Benchmark for Hg2Co2O2(SO4)2·H2O (Pbcm)

Volume: calculated: r2SCAN+U 11.83 Å³/atom | lab: 11.78 Å³/atom (diffraction)